Calculated properties

Measurements on unstrained Nb3Sn (A15, Pm-3n) find a band gap of 0 eV (a metal, no gap). When A15 niobium-tin in Pm-3n, #223 (+3% biaxial strain parallel to (001), zero out-of-plane strain) is calculated with DFT-PBEsol, the computed VBM–CBM gap is 0.0 eV.
When KPbBr3 (potassium lead tribromide) in R-3c, #167 is calculated with DFT (LDA), the computed VBM–CBM gap is 2.2 eV.
When CdPt2Al in P4/mmm, #123 is calculated with DFT-PBEsol, the computed VBM–CBM gap is 0.0 eV.
When Fe2CoAl2Ga2 in Fmmm is calculated with AM05, the computed VBM–CBM gap is 0.0 eV.
Experimentally, C18H12 (C2/c) has an optical gap of 3.3 eV (20 K, transmission EELS). We ran GW (G0W0 from r2SCAN) on C18H12 in C2/c and found that its computed VBM–CBM gap is 4.1 eV.
When ordered InP0.8Sb0.2 in I-4m2, #119 (ε_[001] = +1.5%, uniaxial) is calculated with WC, the computed VBM–CBM gap is 0.0 eV.
We ran DFT-HSE06 on Sr3Bi2O8 in R-3m and found that its computed VBM–CBM gap is 2.9 eV.
We ran evGW0@r2SCAN on Cu2ZnSnS4 (CZTS) in Fmm2, #42 and found that its computed VBM–CBM gap is 0.7 eV.
We ran DD-r2SCANH on WMo2Se6 in P-6m2, #187 (+1.5% (0001) biaxial strain) and found that its computed VBM–CBM gap is 1.4 eV.
When Zn3SnSeTe3 in R3m, #160 is calculated with HISS, the computed VBM–CBM gap is 0.0 eV.
When InGa5Sb3As3 in Pmm2 is calculated with DFT-HSE06, the computed VBM–CBM gap is 0.0 eV.
We ran r2SCAN-L on CrMnPt6 in P4/mmm (+2% biaxial strain in the (110) plane) and found that its computed VBM–CBM gap is 0.0 eV.